Simulation summary

| crystal | space group | case | method | remark | result | expt. |
|---|---|---|---|---|---|---|
| PZT 50/50 | #25 | - | vdW-DF-cx | - | volume 14 Å³ per atom | - |
| tetragonal tungstic oxide | #130 | (001) in-plane biaxial strain of +2.4% | WC | doubtful | hole mass (harmonic mean over directions) 1.508 m_e | - |
| hafnium mononitride | #194 | (0001) in-plane biaxial strain of +1% | PET-OMat-S (machine-learned potential) | - | energy relative to the unstrained cell 3.929 meV/atom; mean in-plane stress, positive in tension 5.322 GPa | - |
| ordered Ni2Ge0.5Si0.5 | #31 | uniaxially strained by +2% along [010] | DFT (PBEsol) | - | lattice constant a 3.715 Å; lattice constant b 5.096 Å; lattice constant c 7.055 Å; density 8.342 g/cm³; mean distance to the nearest neighbour 2.323 Å; shortest distance from Ge to its first shell of neighbours 2.314 Å | - |
| ordered AlAs0.25Sb0.75 | #160 | (0001) in-plane biaxial strain of +2% | DFT (PBEsol) | - | lattice constant a 4.356 Å; lattice constant c 41.40 Å; density 4.013 g/cm³; mean distance to the nearest neighbour 2.608 Å; shortest distance from Al to its first shell of neighbours 2.469 Å; longest distance from Al to its first shell of neighbours 2.669 Å | - |
| ordered Sn0.2Si0.8C | #82 | - | DFT (PBE) | - | calculated band gap 1.7 eV | - |
| kyawthuite (BiSbO4) | C2/c | +1.2% shear strain between [010] and [001] | MACE-MPA-0 (machine-learned potential) | - | energy relative to the unstrained cell 0.570 meV/atom; shear stress 1.090 GPa | - |
| 2H-germanium | - | uniaxially strained by -2.25% along [11-20] | PET-OMAD-S (machine-learned potential) | - | energy relative to the unstrained cell 4.305 meV/atom; uniaxial stress, positive in tension -2.676 GPa | - |
| InAl3NAs3 | #8 | (001) in-plane biaxial strain of +2% | CHGNet 0.3.0 (machine-learned potential) | - | energy relative to the unstrained cell 1.769 meV/atom; mean in-plane stress, positive in tension 0.725 GPa | - |
| rock-salt scandium monosulfide | #225 | (001) in-plane biaxial strain of +2% | r2SCAN meta-GGA | without LO-TO splitting | highest zone-center phonon frequency 330 cm⁻¹ | - |
| CuMnO2 | #2 | pressure: 1.5 GPa | mBJ | - | calculated band gap 1.2 eV | - |
| TiRu | Pm-3m | on the lattice of VRu | DFT-LDA | - | calculated band gap 0.0 eV | unstrained TiRu (B2, Pm-3m): band gap 0 eV (a metal, no gap) |
| W2Mo2SeTe7 | #156 | - | DFT (PBE) | - | hole mass (harmonic mean over directions) 1.307 m_e | - |
| Al6PAs3Sb2 | #156 | pressure: 2 GPa | optB88-vdW | - | hole mass (harmonic mean over directions) 0.283 m_e | - |
| rutile titania | - | (001) in-plane biaxial strain of -1.2% | GFN1-xTB (tight binding) | - | volume 9 Å³ per atom | unstrained TiO2 (P42/mnm): volume 10.39 Å³/atom (300 K, diffraction) |
| ordered MnSe0.25Te0.75 | #187 | - | AM05 | not the ground state | net magnetic moment 1.8 μB per atom | - |